First-principles data

SCAN gives the (010) surface of SiGe (space group Ama2) (11.1 Å film, hydrogen-capped) an EA of 3.62 eV.
PET-MAD-S 1.6 (machine-learned potential) gives TaVO₅ (space group #11) a volume per atom of 12.9 Å3/atom. As measured, TaVO5 (Pnma) has a volume of 16.19 Å³/atom (diffraction).
HSE06@PBE gives the (100) surface of SrI2 (space group Pnma) (12.6 Å film) a calculated electronic band gap of 4.79 eV.
DFT-LDA gives the (11-20) surface of InGaAlAs3 (space group P3m1) (6.2 Å film) an EA of 4.91 eV.
DFT (PBEsol) predicts that a (100) slab of GaAl₂ (space group #12) (14.0 Å film) has a surface energy per unit area of 0.74 J/m^2.
DFT-LDA gives Mg₃Cd₄Hg₂Zn₃S₁₂ (space group #157) a mh* (harmonic average over directions) of 0.385 mₑ.
DFT (PBEsol) gives a 2D form of HfZr₂SeS₅ a ⟨dNN⟩ of 2.548 Å, a thickness between the outermost atoms of 3.069 Å, a unit-cell edge length a of 6.297 Å, a b of 10.91 Å, an average bond length from Hf to its 6 closest atoms of 2.553 Å and an average bond length from Zr to its 6 closest atoms of 2.569 Å.
DFT (PBEsol) gives a (110) slab of PdFe₃ (space group #225) (8.3 Å film) a calculated electronic band gap of 0.00 eV.